Calculated properties

Al₅GaAs₆ (space group Pmm2, #25), +1% uniaxial strain along [010] by LDA → calculated smallest direct gap 1.277 eV
Hf2ZrTi2S10, sheet, +1% uniaxial strain in its plane, at right angles to a shortest lattice vector by revPBE → hole conductivity effective mass (directional harmonic mean) 0.213 m0
Al₃NiCu (space group P3m1, #156) by SevenNet-0 (machine-learned potential) → enthalpy of formation -0.43 eV/atom
rutile-type SiO₂, -3% uniaxial strain along [100] by GW (G₀W₀@PBE) → calculated smallest direct gap 8.126 eV; vs experiment: unstrained SiO2 (P42/mnm): optical gap 8.75 eV (single crystal, 290 K, optical absorption threshold)
B2 AuCs by r²SCAN → effective mass of electrons 0.26 m0
Ba2PtAuAs2 (space group P-6m2) by GGA-PBE → DOS near EF (about ±0.2 eV) 0.352 states/eV per atom
Nb₃Zr₂N₅ (space group R-3m, #166) by r²SCAN+D3(BJ)-ATM → DOS near EF (about ±0.2 eV) 0.417 states/eV per atom
ordered AlP₀.₅Sb₀.₅ (space group R3m, #160), -1.6% biaxial strain in the (0001) plane by GGA-PBE → atomic volume 24.8 Å³/atom